First-principles data

Compound & Space group & Case & Method & Remark & Result & experiment \\
\hline
cubic perovskite MnTlF$_{3}$ & - & +2.25% [001] uniaxial strain & PBEsol+U & - & largest spin moment on one atom 4.646 μB & unstrained MnTlF3 (Pm-3m): ordered moment 4.9 μB (for Mn, neutron powder diffraction) \\
tetragonal Zn$_{4}$GeSiO$_{8}$ & I$\bar{4}$, #82 & sheared by +2.4% between the [001] and [100] axes & SevenNet-l3i5 (machine-learned potential) & - & energy relative to the unstrained cell 1.323 meV/atom; shear stress 1.448 GPa & - \\
cubic Hf$_{2}$TiKO$_{6}$ & Fm$\bar{3}$m, #225 & - & MACE-MPA-0 (machine-learned potential) & - & bulk modulus 160 GPa & - \\
rhombohedral InCo$_{3}$O$_{6}$ & R3, #146 & - & LDA & - & hole mass (harmonic mean over directions) 3.804 m_e & - \\
MoO$_{3}$-II & - & +1.6% [010] uniaxial strain & rVV10 & - & lowest optical phonon at the zone centre (negative if imaginary) 94.28 cm⁻¹ & - \\
monoclinic Sn$_{2}$ZnMg$_{2}$ & P2/c, #13 & - & RPBE & doubtful & density of states within about 0.2 eV of the Fermi level 0.360 states/eV per atom & - \\
AlPN2 & - & sheet, -0.8% biaxial strain in its plane & HSE06 & - & electron affinity 3.91 eV & - \\
monoclinic AlY$_{2}$Sc$_{3}$N$_{6}$ & Cm, #8 & - & PBEsol & - & mean distance from the Y site to its 6 nearest neighbours 2.350 Å & - \\
alpha-quartz GeO$_{2}$ & P3$_{2}$21, #154 & - & GW (G₀W₀@PBEsol) & - & calculated smallest direct gap 6.160 eV & band gap 6.6 eV (hexagonal, quartz type) \\
ZnSe & - & - & r²SCAN & - & volume 22.8 Å³ per atom & volume 22.55 Å³/atom (diffraction) \\
rhombohedral ZnSiN$_{2}$ & R3m, #160 & pressure: 9 GPa & PBEsol & - & calculated smallest direct gap 0.929 eV & - \\
tetragonal WSe$_{3}$ & P4/nmm, #129 & - & PET-OMAD-S (machine-learned potential) & - & volume 32.4 Å³ per atom & - \\